First-principles data

formula, symmetry, functional, Eem(Mn²⁺) [eV]
Li2ZnF4, Cmmm, "a hybrid's calculation of manganese's light (HSE06 ΔSCF on r2SCAN+U's structure, scaled to measurement)", 1.82
SrLaZnTaO6, "P21, No. 4", "a hybrid's calculation of manganese's light (HSE06 ΔSCF on r2SCAN+U's structure, scaled to measurement)", 1.59